First-principles data

rVV10 run on Sn2TeMoS8 [P3m1] (remark: without LO-TO splitting) finished: highest Γ-point phonon frequency = 358 1/cm
r2SCAN meta-GGA run on Ga2AlPSb2 [I-4m2], on the lattice of Ga2AlPAs2 finished: ⟨dNN⟩ = 2.396 Å, Sb-site bond length averaged over the 4 nearest neighbours = 2.490 Å
HSE06 hybrid DFT run on Mo2SnS6 [P-3m1], on the lattice of Hf2SnS6 finished: net magnetic moment μ = 0.44 μB/atom
HISS run on ZnHfO3 [R3c], -0.75% uniaxial strain along [1-100] finished: calculated minimum vertical band gap = 6.385 eV
PET-OMat-S+D3(BJ) (machine-learned potential) run on Sn₂PtS₃Se₃ [P3m1], under uniaxial strain of -1.2% in the [0001] direction (remark: without LO-TO splitting) finished: highest Γ-point phonon frequency = 320 1/cm
DFT (PBEsol) run on Mg₃Nb₂O₈ [C2/m], under uniaxial strain of -3% in the [001] direction (remark: without LO-TO splitting) finished: highest Γ-point phonon frequency = 846 1/cm
WC run on ZnCdAs₂O₇ [Cc] (remark: doubtful: it includes the strain energy of another functional's geometry) finished: ΔE_mix vs. C2/c Zn₂As₂O₇ and C2/c Cd₂As₂O₇ = 3.924 meV/atom
rigid-ion Morse (force field) run on Zr₃GeO₈ [C2/m] finished: atomic volume = 11.9 Å³ per atom [measured: Zr3GeO8 (I-42m): volume = 10.91 Å³/atom (diffraction)]